Computed values

Crystal  Space group  System  Theory  Remark  Result  lab value
CS2  Pnma  -  rVV10  without LO-TO splitting  highest Γ-point phonon frequency 1499 1/cm  CS2 (Cmce): highest zone-centre phonon = 1530 cm⁻¹ (ATR infrared)
La4AgZn2Al  C2/m  C2/m order  DFT (PBEsol)  -  electronic density of states near the Fermi level (within about 0.4 eV) 0.926 states/eV per atom; energy relative to the R-3m ordering -0.050 meV atom⁻¹  -
BaNbO3  Pm-3m  under an applied pressure of 12 GPa  DFT (PBEsol)  -  electronic density of states near the Fermi level (within about 0.2 eV) 0.224 states/eV per atom; G_Hill 115.6 GPa; Young's modulus (Voigt–Reuss–Hill average) 298.7 GPa; c11 463.9 GPa; c12 127.5 GPa; c44 89.54 GPa  -
Ge3Cl8  F-43c  under an applied pressure of 4 GPa  PBEsol+D3(BJ)  -  reciprocal of the direction-averaged inverse hole effective mass 4.859 m_0  -
ZnMgAsO4F  C2/c  -  mBJ  doubtful  reciprocal of the direction-averaged inverse hole effective mass 4.103 m_0  -
Ni5Si  Cmmm  under biaxial strain of -0.8% in the (001) plane  DFT (PBEsol)  -  mean atomic volume 10.3 Å³ per atom  -
NiAgCu5  R3m  under biaxial strain of +2% in the (0001) plane  hybrid DFT (HSE06)  -  computed E_gap 0.00 eV  -
FeNi2S4  C2/m  using the FeV2S4 cell parameters  DFT (PBEsol)  -  bulk modulus K 100 GPa  -
Pt5PdSe12  C2/m  -  rev-vdW-DF2  -  mean atomic volume 21.6 Å³ per atom  -
Al8N7As  Fmm2  -  DFT (r2SCAN)  -  mean atomic volume 11.6 Å³ per atom  -
MoCo2Pt  I4/mmm  at 7.5 GPa  EAM (force field)  doubtful  mean atomic volume 12.6 Å³ per atom  -
ZrCrP  Pnma  -  r²SCAN+rVV10  -  mean atomic volume 15.3 Å³ per atom  -